DFT results

F₄K₂Mn (space group I4/mmm, #139)
functional: LDA
net spin moment: 0.00 μB per atom

Heusler MnNi₂Sb
functional: PBEsol
net spin moment: 0.96 μB per atom
experimental value: saturation moment per atom 0.88 μB (L2_1)

Al₅CoW₂ (space group P4/mmm, #123), +1% uniaxial strain along [100]
functional: PBEsol
net spin moment: 0.20 μB per atom

clinopyroxene CaCoO₆Si₂, spins ferromagnetic
functional: r²SCAN
net spin moment: 0.30 μB per atom

CCo₄Fe₄N (space group P4/mmm, #123)
functional: r²SCAN
net spin moment: 1.68 μB per atom

Cr3NiAs4 (space group P-3m1)
functional: r²SCAN
net spin moment: 1.27 μB per atom

F₆LiMoRb₂ (space group Fm-3m, #225)
functional: HSE06@PBE
net spin moment: 0.30 μB per atom

LaLiO₆Ru₂ (space group P4/mmm, #123), at 20 GPa
functional: PBE
remark: doubtful
net spin moment: 0.07 μB per atom

As₂CaCoNi (space group I-4m2, #119)
functional: PBEsol
net spin moment: 0.17 μB per atom

SrRuO3 (space group I4/mcm), +1.5% uniaxial strain along [100]
functional: PBEsol
net spin moment: 0.32 μB per atom
experimental value: unstrained SrRuO3 (orthorhombic): saturation moment per atom 0.28 μB (low temperature)

Ca₃Gd₂Mg₃ (space group R-3m, #166)
functional: PBEsol
net spin moment: 1.97 μB per atom

AuFeOS (space group R3m), -1.2% biaxial strain in the (0001) plane
functional: rev-vdW-DF2
net spin moment: 0.50 μB per atom

CoNi₃Pd₂ (space group Amm2, #38), -2.4% biaxial strain in the (001) plane
functional: PBE
net spin moment: 0.73 μB per atom

LaMnPO (space group P4/nmm), at 4 GPa
functional: r²SCAN
net spin moment: 0.00 μB per atom

Mn₂Sb (space group P4/nmm, #129)
functional: PBEsol
remark: not the ground state
net spin moment: 1.67 μB per atom
experimental value: saturation moment per atom 0.627 μB (0 K, absolute saturation)

L10 FePt, +1.5% biaxial strain in the (001) plane, other dimensions held
functional: LDA (VWN)
net spin moment: 1.61 μB per atom
experimental value: unstrained FePt (P4/mmm): net moment 1.7 μB/atom

InTi (space group Pm-3m, #221), on the lattice of HfIn
functional: PBE
net spin moment: 0.47 μB per atom

Fe₂Pt (space group C2/m, #12)
functional: PBE
net spin moment: 1.95 μB per atom

CrSe₄Ta, sheet
functional: optB88-vdW
net spin moment: 0.43 μB per atom

F₆FeGaTl (space group P4₂nm, #102)
functional: r²SCAN
net spin moment: 0.44 μB per atom

Cl₄CrCs₂ (space group I4/mmm, #139), +1% biaxial strain in the (001) plane
functional: PBEsol
net spin moment: 0.57 μB per atom

Co₂Fe (space group I4/mmm, #139)
functional: PBE
net spin moment: 1.92 μB per atom

L11 CoPt
functional: vdW-DF-C09
net spin moment: 1.06 μB per atom
experimental value: CoPt (tetragonal, P4/mmm): saturation moment per atom 1.18 μB

HfNiSi2 (space group P4/mmm), on the lattice of TiNiSi2
functional: PBE
net spin moment: 0.00 μB per atom